Simulation summary

Au$_{2}$V$_{3}$ (I4/mmm, tetragonal); DFT-LDA; calculated E$_{g}$ 0.0 eV
ZnRhSb (F$\bar{4}$3m, cubic), (110) surface, t$_{film}$ = 12.8 Å; MVS; calculated E$_{g}$ 0.0 eV
β-polonium, (10$\bar{1}$0) surface, t$_{film}$ = 9.6 Å; N12-SX; calculated E$_{g}$ 0.0 eV [experiment: bulk Po (β, simple rhombohedral, R-3m): band gap 0 eV (metallic, no gap)]
ordered Hf$_{0.5}$Ti$_{0.5}$Ni (R$\bar{3}$m, rhombohedral), (11$\bar{2}$0) surface, t$_{film}$ = 4.1 Å; HSEsol; calculated E$_{g}$ 0.0 eV
Ti$_{3}$Zr$_{3}$Ge$_{2}$P (P$\bar{6}$2m, hexagonal); HSE06 hybrid DFT; calculated E$_{g}$ 0.0 eV
Pb$_{4}$Ru$_{4}$YLa$_{3}$Si$_{4}$ (Cm, monoclinic); HSEsol; calculated E$_{g}$ 0.0 eV
SiN$_{2}$ (Pa$\bar{3}$, cubic), (110) surface, t$_{film}$ = 9.4 Å; DFT-LDA; calculated E$_{g}$ 0.8 eV
VSr$_{2}$N$_{3}$ (C2/c, monoclinic), (001) surface, t$_{film}$ = 18.3 Å; r2SCAN+rVV10; calculated E$_{g}$ 1.8 eV
Ni$_{3}$Pt$_{4}$Ta$_{2}$ (C2/m, monoclinic), (001) surface, t$_{film}$ = 15.1 Å; HSE06 hybrid DFT; calculated E$_{g}$ 0.0 eV
Ag4B4TeSSe6 (#1); HSE06 hybrid DFT; calculated E$_{g}$ 2.3 eV
TlHgInBr6 (P312); HSE06 hybrid DFT; calculated E$_{g}$ 2.9 eV
PdTiZr$_{2}$Te$_{8}$ (Pm, monoclinic), sheet, 1-layer slab; r2SCAN meta-GGA; calculated E$_{g}$ 0.0 eV
PtMn$_{3}$ (Pm$\bar{3}$m, cubic), (311) surface, t$_{film}$ = 5.4 Å; HSE06 hybrid DFT; calculated E$_{g}$ 0.0 eV [experiment: bulk PtMn3 (cubic L1_2, Pm-3m): band gap 0 eV (metallic, no gap)]
Sn$_{2}$AgNi$_{3}$Sb (Cm, monoclinic), (010) surface, t$_{film}$ = 4.1 Å; HSE06 hybrid DFT; calculated E$_{g}$ 0.0 eV
Ba2CdAs2 (Ibam); HSE06 hybrid DFT; calculated E$_{g}$ 1.3 eV
AsSeCl (P2$_{1}$/m, monoclinic), sheet, 1-layer slab; HSE06+D3; calculated E$_{g}$ 1.8 eV
Zr$_{3}$S$_{2}$ (Fmmm, orthorhombic); r2SCAN+rVV10; calculated E$_{g}$ 0.0 eV
SnLiRbF$_{6}$ (P312, trigonal); DFT (PBEsol); calculated E$_{g}$ 5.6 eV
BaAsF (Cmcm), (110) surface, 8.5 Å film; optB88-vdW; calculated E$_{g}$ 0.0 eV
InNiSb (F-43m); HSE06 hybrid DFT; calculated E$_{g}$ 0.0 eV
AgPtZr$_{4}$ (P4/mmm, tetragonal), (101) surface, t$_{film}$ = 9.5 Å; DFT (PBEsol); calculated E$_{g}$ 0.0 eV
Co$_{3}$Si (I4/mmm, tetragonal); optB86b-vdW; calculated E$_{g}$ 0.0 eV [experiment: Co3Si (phase not stated): band gap 0 eV (metallic, no gap)]
CdPb$_{2}$SnS$_{4}$ (P4/mmm, tetragonal); LAK; calculated E$_{g}$ 0.0 eV
Ba$_{4}$GeBr$_{4}$ (C2/m, monoclinic), (110) surface, t$_{film}$ = 13.5 Å; HISS+SOC; calculated E$_{g}$ 1.0 eV
MgCdZn2O4 (I-4m2), (100) surface, 11.1 Å film; HSEsol; calculated E$_{g}$ 2.0 eV
La8Sb2SeS5 (Fmmm); DFT (PBEsol); calculated E$_{g}$ 0.0 eV
Ga$_{4}$YSr (I$\bar{4}$m2, tetragonal); DFT (PBEsol); calculated E$_{g}$ 0.0 eV
ordered Ru$_{2}$Si$_{0.75}$Ge$_{2.25}$ (P1, triclinic); HSE06 hybrid DFT (remark: doubtful: the cells may differ in a second way, such as a distortion that only some of them made, so their differences needn't come from the stated change); calculated E$_{g}$ 0.9 eV
VLaN$_{2}$ (P3$_{1}$21, trigonal), (10$\bar{1}$0) surface, t$_{film}$ = 6.4 Å; HSE06 hybrid DFT; calculated E$_{g}$ 0.0 eV
Fr3OI (P63/mmc), (10-10) surface, 7.0 Å film; HSE06 hybrid DFT; calculated E$_{g}$ 2.4 eV
CsRbMg4Hg4As6 (Fmmm); SG4; calculated E$_{g}$ 0.0 eV
BiRuSb (P2$_{1}$/c, monoclinic); HSE06 hybrid DFT; calculated E$_{g}$ 0.3 eV